DFT results

ordered AlP₀.₈As₀.₂ (R3m), (112̄0) surface plane, d_slab = 5.9 Å
functional: DFT (LDA)
E_vac − E_VBM: 5.59 eV

MgCdCl₂Br₂ (Cm), free-standing 2D crystal, 2 layers thick
functional: DFT-HSE06
calculated Eg^dir: 4.868 eV

ordered Mg₀.₂₅Zn₀.₇₅O (Cm), (010) surface plane, d_slab = 6.5 Å
functional: SevenNet-l3i5+D3(BJ) (machine-learned potential)
surface energy γ: 1.30 J/m²

zirconia (Pca2₁)
functional: PBE0@PBE
calculated energy band gap: 6.63 eV
lab value: ZrO2 (phase not stated): band gap = 5.8 eV

WSSe (Cm)
functional: r2SCAN+D3(BJ)
a: 12.89 Å
cell length b: 3.236 Å
c-axis length: 5.590 Å
ρ: 8.459 g/cm^3
mean nearest-neighbour (NN) spacing: 2.443 Å
lattice angle β of the conventional cell: 96.89 deg

ordered Cd₀.₅Zn₀.₅Te (P3m1), (112̄0) surface plane, d_slab = 9.0 Å
functional: PET-OMAD-S+D3(BJ) (machine-learned potential)
surface energy γ: 0.46 J/m²

2H-tantalum disulfide, free-standing 2D crystal, 1-layer-thick film
functional: DFT (LDA)
workfunction: 6.19 eV
lab value: TaS2 (P63/mmc): work function = 5.6 eV

silicon carbide (P6̄m2)
functional: MACE-MPA-0+D3(BJ) (machine-learned potential)
volume: 10.6 Å³/atom
lab value: SiC (R3m): volume = 10.36 Å³/atom (diffraction)

boron subphosphide (R3̄m), V_B× center (next to 6 B), P-rich case, periodic cell with 28 atoms
functional: DFT-r2SCAN
remark: doubtful: it includes the strain energy of another functional's geometry
energy of formation: 4.75 eV

HfZr2S6 (C2/m)
functional: PET-OMat-S+D3(BJ) (machine-learned potential)
enthalpy of formation: -1.68 eV per atom

ordered Ge₀.₆₂₅Si₀.₃₇₅ (P1), Ge_Si× center (site 2 of 3), supercell size: 32 atoms
functional: DFT-HSE06
calculated largest energy gap near the Fermi level: 1.118 eV
calculated E_gap (HOMO-LUMO): 1.118 eV

InGa₅P₃As₃ (P31m), (101̄0) surface plane, d_slab = 6.0 Å
functional: DFT-PBE
mean nearest-neighbour (NN) spacing: 2.400 Å
height difference between the highest and lowest nuclei in the film: 4.826 Å
shortest interatomic distance d_min: 2.335 Å

In2Al3As2Sb3 (Cm), neutral Al-on-In antisite (next to 1 As and 3 Sb), 30-atom cell, from the pure elements
functional: DFT-r2SCAN
energy of formation: -0.19 eV

TaNb₂CN₂ (Immm), Hf_Nb center, doped with 10% hafnium
functional: RPBE
N(E) within ~0.4 eV of EF: 0.395 states/eV per atom

CsKAgScCl₆ (F4̄3m), Hg_Ag center, 1 out of 4
functional: MACE-MPA-0+D3(BJ) (machine-learned potential)
energy of substitution: 0.72 eV

Sn₃S₄Se₂ (Cm), free-standing 2D crystal, 1-layer-thick film
functional: vdW-DF-cx
remark: doubtful
E_vac − E_VBM: 6.33 eV